monoclinic AlNbO4 (C2/m), [001] axis strained uniaxially by +0.5% | DFT-PBEsol | lattice constant a: 12.15 Å | lattice constant b: 3.766 Å | lattice constant c: 6.507 Å | density: 4.313 g/cm³ | mean distance to the nearest neighbour: 1.864 Å | shortest distance from O to its first shell of neighbours: 1.796 Å [observed: AlNbO4 (C2/m): a = 12.156, b = 3.735, c = 6.489 Å (X-ray powder diffraction, on the paper's own axes)]
hexagonal ZrCr6GaSn5 (P-6m2) | DFT-PBE | lattice constant a: 5.289 Å | lattice constant c: 8.968 Å
monoclinic AgSbCl4 (C2/m), (100) biaxial strain, ε = +1% | PBE+D3(BJ) | lattice constant a: 11.72 Å | lattice constant b: 3.982 Å | lattice constant c: 7.060 Å | density: 3.797 g/cm³ | mean distance to the nearest neighbour: 2.676 Å | shortest distance from Cl to its first shell of neighbours: 2.640 Å
orthorhombic Zr3Ta3Ga4 (Amm2), (001) biaxial strain, ε = +0.8% | DFT-PBE | lattice constant a: 3.569 Å | lattice constant b: 10.19 Å | lattice constant c: 10.13 Å | density: 9.868 g/cm³ | mean distance to the nearest neighbour: 2.651 Å | shortest distance from Ga to its first shell of neighbours: 2.479 Å